DFT results

compound; symmetry; system; method; cell volume per atom [Å³ per atom]; experimental value
tetragonal CsCaP; P4/nmm; at a pressure of 2 GPa; PET-MAD-S 1.6 (machine-learned potential); 32.4; -
tetragonal TiCu2Al3; P4/mmm; -; DFT (PBEsol); 13.8; -
hexagonal SrPdSb; P-6m2; +1% uniaxial deformation along [1-100]; r2SCAN meta-GGA; 27.2; -
thortveitite-type scandium pyrosilicate; -; at a pressure of 12 GPa; r2SCAN meta-GGA; 10.8; Sc2Si2O7 (C2/m) at ambient pressure: volume = 11.47 Å³/atom (diffraction)
trigonal dimagnesium silicate; P-3m1; +3.6% uniaxial deformation along [11-20]; rigid-ion Morse (force field); 10.9; unstrained Mg2SiO4 (Pnma): volume = 10.37 Å³/atom (295 K, diffraction)
rhombohedral TiMoCN; R-3m; -; r2SCAN+SOC; 10.0; -
orthorhombic HfIr; Cmmm; -; rMS-RPBEl; 17.1; -
Y4CNS2; P2/m; -; OFR2; 17.9; -